Pt2CuAl (space group Pmmm) / LDA / calculated band gap 0.00 eV
Al2Ga3N4P (space group Imm2) / r2SCAN / density 4.642 g/cm³ / mean distance to the nearest neighbour 1.956 Å / lattice constant a 3.280 Å / lattice constant b 16.65 Å / lattice constant c 4.588 Å / mean distance from Al to its 2 nearest neighbours 1.899 Å
AlB2N3 (space group Imm2), [010] axis strained uniaxially by -1% / r2SCAN / lowest optical phonon at the zone centre (negative if imaginary) 365.6 cm⁻¹ / mean lattice thermal conductivity at 300 K 149.2 W/(m K) / mean lattice thermal conductivity at 300 K with a single isotope of each element 158.8 W/(m K)
Sc2TaTi3Fe6 (space group I4mm) / HSE06 / density of states within about 0.4 eV of the Fermi level 0.176 states/eV per atom / energy of mixing from ScTi2Fe3 and ScTa2Fe3 in the P4/mmm structure -3.867 meV/atom
ZrPd3Au2 (space group Cmmm) / EAM (force field) / volume 17.1 Å³ per atom
Mg3AsCl3 (space group Pm-3m) / PBEsol / formation energy -1.40 eV per atom
InB3Sb2As2 (space group Amm2) / OFR2 / volume 19.4 Å³ per atom
trigonal silver dicyanamide, [1-100] axis strained uniaxially by +3% / r2SCAN (remark: doubtful: two programs disagree under PBEsol) / lattice constant a 3.599 Å / lattice constant c 23.75 Å; vs expt.: unstrained AgC2N3 (P3121): a = 3.599, c = 22.859 Å (single crystal, 293 K, single-crystal X-ray diffraction)